When the Fe2KAs2 (101) surface (I4/mmm, No. 139) (7.2 Å thin film) is calculated with GGA-PBE, the magnetic moment is 0.65 μB/atom. We ran r²SCAN on the lithium metaantimonate (11-20) surface (R-3, No. 148) (5.2 Å thin film) and found that its ionization potential (IP) is 7.26 eV. We ran DFT-LDA on Co-site Mn (site 4 of 8) in NiCo8Nb2Ta (Pmm2, No. 25) (x_Mn = 6.25%) and found that its density of states N(E) averaged over approximately EF ± 0.4 eV is 1.073 states/eV per atom, its spin polarization near the Fermi level is -6.03 % and its max. atomic spin moment ms is 1.474 Bohr magnetons. We ran GGA-PBEsol on the ilmenite LN (0001) surface (14.2 Å thin film) and found that its ionization potential (IP) is 6.72 eV. Experimentally, bulk GeO2 (rutile, P42/mnm) has a band gap of 4.68 eV (10 K, optical absorption). We ran GGA-PBEsol on the (001) surface of rutile GeO2 (P42/mnm) (5.8 Å film) and found that its theoretical energy band gap is 2.27 eV. We ran r2SCAN+D3(BJ)-ATM on Cd substituting for Na (site 1 of 2) in Na3PaF8 (I4/mmm) (1 in 6) (remark: doubtful: it includes the strain energy of another functional's geometry) and found that its ΔE_sub is 2.85 eV. We ran HSE06@PBE on a neutral P-on-As antisite in ordered InP0.5As0.5 (P-4m2, No. 115) (periodic cell with 32 atoms) and found that its theoretical widest DOS gap near the Fermi level EF is 0.779 eV and its theoretical ε(lowest unoccupied) − ε(highest occupied) is 0.779 eV. We ran EAM (force field) on Au3Pt3WMo (I4mm, No. 107) and found that its modulus of rigidity (Hill average) is 29.99 GPa, its Young's modulus (Voigt–Reuss–Hill average) is 85.23 GPa, its highest Γ-point phonon frequency of the simulation cell is 155.4 cm⁻¹ and its ΔE_mix vs. P4mm Mo2Pt3Au3 and P4mm W2Pt3Au3 is -2.938 meV/atom. When Hg3S2Te (P3m1) is calculated with GGA-PBE, the theoretical energy band gap is 0.00 eV. When a neutral Sn-on-Se antisite in Sn2GeSeTe2 (P3m1, No. 156) (periodic cell with 24 atoms) is calculated with optB88-vdW, the theoretical ε(lowest unoccupied) − ε(highest occupied) is 0.000 eV. When a neutral Te-on-Ge antisite in Sc2Ge2Te5 (P-3m1, No. 164) (36-site supercell, all Δμ = 0 relative to the elemental phases) is calculated with rev-vdW-DF2, the formation energy is 1.75 eV. We ran r²SCAN on N-site O (next to 1 Ge and 2 Si) in ordered Ge1.5Si1.5N4 (P-6, No. 174) (1 of 24 replaced) (remark: doubtful: the cell isn't fully relaxed) and found that its ΔE_sub is 0.31 eV. We ran r2SCAN+SOC on a neutral Se self-interstitial in ordered Mg0.5Zn0.5Se (R-3m, No. 166) (28-site supercell, all Δμ = 0 relative to the elemental phases) (remark: doubtful: it includes the strain energy of another functional's geometry) and found that its formation energy is 1.84 eV. We ran GGA-PBEsol on indium orthovanadate (Cmcm, No. 63) and found that its orientationally averaged electronic relative permittivity εr,∞ is 4.138 and its zero-frequency electronic refractive index (directional average) is 2.034. We ran GGA-PBE on Se-site As in cuprous selenide (Cmcm, No. 63) (x_As = 12.5%) and found that its density of states N(E) averaged over approximately EF ± 0.4 eV is 0.136 states/eV per atom. When a neutral Zn-on-In antisite in indium gallium zinc oxide (Imma, No. 74) (periodic cell with 28 atoms) is calculated with GGA-PBEsol, the net spin magnetization integrated over the cell is 1 Bohr magnetons and the max. atomic spin moment ms is 0.124 Bohr magnetons. We ran GGA-PBEsol on O-site N (site 2 of 3) in SnSi2O6 (C2, No. 5) (1 of 24 replaced) and found that its cell parameter a is 9.404 angstrom, its length of lattice vector b is 4.876 angstrom, its lattice constant c is 5.506 angstrom, its average distance from the dopant site to its 2 nearest neighbors is 1.771 angstrom and its per-atom volume change ΔV/V0 is -2.422 %. We ran MACE-MPA-0 (machine-learned potential) on ordered GaAs0.25P0.75 (P-43m, No. 215) and found that its modulus of rigidity (Hill average) is 42.57 GPa, its Young's modulus (Voigt–Reuss–Hill average) is 108.2 GPa, its ΔE_mix vs. F-43m GaAs and F-43m GaP is 4.198 meV/atom, its VRH Poisson's ratio is 0.272, its Vickers hardness HV from an empirical formula is 6.428 GPa and its longitudinal wave velocity of the polycrystalline aggregate is 5.615 km s⁻¹. We ran PET-MAD-S 1.6 (machine-learned potential) on TaNbN2 (Imm2) and found that its atomic volume is 10.8 Å³/atom. Measurements on Ga2O3 (R-3c) find a band gap of 5.1 eV (α, corundum). When alpha-gallia is calculated with PBE+D3, the theoretical energy band gap is 2.29 eV. When PtKCsCl3Br3 (R3m, No. 160) is calculated with GGA-PBE, the atomic volume is 33.3 Å³/atom. When the PbSnSi4Ge6 (010) surface (Cm, No. 8) (6.1 Å thin film) is calculated with GGA-PBE (remark: doubtful: it includes the strain energy of another functional's geometry), the γ_surf is 0.92 J/m2. When the zirconium orthogermanate (010) surface (Cmmm, No. 65) (13.4 Å thin film) is calculated with HSE06@PBE, the electron affinity χ is 5.61 eV. We ran rVV10 on an isolated sheet of stannous oxide (Pmn21, No. 31) (2-layer) and found that its energy of cleavage is 0.42 J/m2. We ran GW (G₀W₀@PBE) on Cs2BrCl (P4/mmm) and found that its theoretical energy band gap is 7.24 eV. We ran GGA-PBE on the L21 SnMnNi2 (110) surface (8.6 Å thin film) and found that its vacuum work function is 4.40 eV. When an isolated sheet of BiSnSbSe4 (R3m, No. 160) (1 ML) is calculated with r2SCAN+rVV10 (remark: doubtful), the ionization potential (IP) is 5.70 eV. We ran HSE on a neutral N-site vacancy (site 1 of 6) in Al3Ga2InN6 (P1, No. 1) (periodic cell with 24 atoms) and found that its theoretical ε(lowest unoccupied) − ε(highest occupied) is 0.000 eV. When Pb3C2Ge (P3m1) is calculated with GGA-PBEsol, the cell parameter a is 3.908 angstrom, the lattice constant c is 10.11 angstrom, the calculated density is 8.918 g/cm³, the mean distance to the closest neighbouring atom is 2.359 angstrom and the shortest interatomic distance d_min is 2.265 angstrom. We ran DFT-LDA on an isolated sheet of H4MgMnO4 (remark: not the ground state) and found that its max. atomic spin moment ms is 4.808 Bohr magnetons. We ran r2SCAN+rVV10 on In-site Cd (site 1 of 3) in AlGa2In3N6 (Cm, No. 8) (1 of 9 replaced) and found that its net spin magnetization integrated over the cell is 1 Bohr magnetons and its max. atomic spin moment ms is 0.185 Bohr magnetons. When the zinc-blende ZnS (110) surface (11.4 Å thin film) is calculated with PET-MAD-S 1.6 (machine-learned potential), the γ_surf is 0.55 J/m2.